rev-vdW-DF2 run on silver cyanide [P6mm] finished: theoretical minimum direct energy gap = 2.387 eV
r2SCAN run on GaYRb2Br6 [R-3], same cell size and shape as Rb2ScGaBr6 finished: theoretical energy gap = 3.22 eV
PBEsol run on AuKRbSb [P2_1/m] finished: Hill shear modulus = 8.27 GPa, Young's modulus (Voigt–Reuss–Hill average) = 21.53 GPa, ν_VRH = 0.301, isotropic aggregate V_P = 2.336 km s⁻¹, S-wave velocity of the polycrystalline material = 1.245 km s⁻¹
r2SCAN+D3(BJ) run on strontium zirconate [R-3c] finished: mean atomic volume = 13.8 A^3/atom; vs experiment: SrZrO3 (Pnma): volume = 13.79 Å³/atom (diffraction)
LDA run on CsPdBr3 [C2/m] finished: theoretical minimum direct energy gap = 1.191 eV
PBEsol run on HfPd2Cu [I4/mmm] finished: (ρλ)_avg over directions = 13.67 10⁻¹⁶ Ω m², in-plane ρλ product = 14.95 10⁻¹⁶ Ω m², out-of-plane (c-axis) ρλ product = 11.66 10⁻¹⁶ Ω m², ν_VRH = 0.328, isotropic aggregate V_P = 4.750 km s⁻¹, S-wave velocity of the polycrystalline material = 2.402 km s⁻¹
r2SCAN run on Al2AgNi [Fm-3m] finished: mean atomic volume = 13.8 A^3/atom
PET-OMAD-S (machine-learned potential) run on ZrCuIn [P63/mmc] (remark: without LO-TO splitting) finished: highest-frequency Γ mode without LO–TO splitting = 211 1/cm
PET-OMat-S (machine-learned potential) run on IrPS [P2_13] finished: mean atomic volume = 15.4 A^3/atom
PBEsol run on AlInN2 [P3m1], pressurized to 5 GPa finished: mean atomic volume = 12.5 A^3/atom
r2SCAN run on ScSeO [Cmce] finished: mean atomic volume = 15.5 A^3/atom
LDA run on SrMg2SbBi [P3m1] (remark: without LO-TO splitting) finished: highest-frequency Γ mode without LO–TO splitting = 238 1/cm
r2SCAN+D3(BJ) run on NbMoVS6 [Cm], biaxial ε_∥ = -1%, (001) plane (remark: without LO-TO splitting) finished: highest-frequency Γ mode without LO–TO splitting = 437 1/cm
r2SCAN run on CoCaLiH6 [F-43m], biaxial ε_∥ = -1%, (110) plane finished: theoretical energy gap = 2.54 eV
LDA run on Mn2Pb2S3Te [Pm] (remark: not the ground state; doubtful: it includes the strain energy of another functional's geometry) finished: ΔH_f = -0.15 eV per atom
M06-2X run on K2FCl [R-3m] finished: theoretical minimum direct energy gap = 8.159 eV
r2SCAN run on barium titanate [Amm2], strained +3.38% in shear between [100] and [001] finished: E(ε) − E(0) = 4.386 meV atom⁻¹, shear stress = 3.516 GPa
HSEsol run on RaLi4Sb2 [R-3m] finished: theoretical minimum direct energy gap = 1.516 eV, hole conductivity effective mass (directional harmonic mean) = 0.339 m0, Hill shear modulus = 24.47 GPa, Young's modulus (Voigt–Reuss–Hill average) = 58.23 GPa, elastic modulus C11 = 72.20 GPa, elastic modulus C12 = 13.15 GPa
HSE06 run on black orthorhombic cesium lead iodide finished: minimum optical phonon frequency ω_min at the Γ point (imaginary modes negative) = 14.75 1/cm
r2SCAN run on A15 AuV3 [Pm-3n], biaxial ε_∥ = +1.2%, (001) plane finished: minimum optical phonon frequency ω_min at the Γ point (imaginary modes negative) = 78.12 1/cm
HSE06 run on Ni6TaSi4 [P-6m2] (remark: without LO-TO splitting) finished: highest-frequency Γ mode without LO–TO splitting = 454 1/cm
AM05 run on Sr5S4Se [C2/m] finished: hole conductivity effective mass (directional harmonic mean) = 0.493 m0
BEEF-vdW run on Ca4SeSF4 [Cmmm] finished: mean atomic volume = 18.0 A^3/atom
MGGAC run on Rb2AsCl5 [I4mm], on the lattice of Rb2AsBr5 finished: theoretical energy gap = 3.98 eV
r2SCAN run on CdCsAs [P4/nmm] finished: minimum optical phonon frequency ω_min at the Γ point (imaginary modes negative) = 51.71 1/cm, average κ_L at 300 K = 1.584 W/(m·K), phonon thermal conductivity perpendicular to the c-axis at 300 K = 2.064 W/(m·K), average κ_L at 300 K (isotopically pure) = 1.587 W/(m·K)
PBEsol run on PdKRbBr4 [Pmmm], pressurized to 3 GPa finished: minimum optical phonon frequency ω_min at the Γ point (imaginary modes negative) = 72.39 1/cm
PBEsol run on Sc2Mn3RuSi4 [C222] (remark: doubtful: it relaxed to a cell whose proportions differ from the given one's by over 8%) finished: bulk modulus B_0 = 157 GPa
HSE06 run on Al2Ca3As4 [C2/c], biaxial ε_∥ = +2.4%, (010) plane finished: theoretical energy gap = 1.80 eV
PBEsol run on Pt3Co [Pm-3m], biaxial ε_∥ = +1.5%, (001) plane finished: mean atomic volume = 14.2 A^3/atom; vs experiment: unstrained Pt3Co (Pm-3m): volume = 14.06 Å³/atom (diffraction)
rMS-RPBEl run on ScY2Mg3 [P4/mmm] finished: DOS near E_F (about ±0.2 eV) = 1.155 states/eV per atom
SG4 run on HgZn2S2Te [P3m1] finished: ΔH_f = -0.38 eV per atom
MS0 run on cubic perovskite HfSnO3 finished: CBM effective mass = 0.25 m0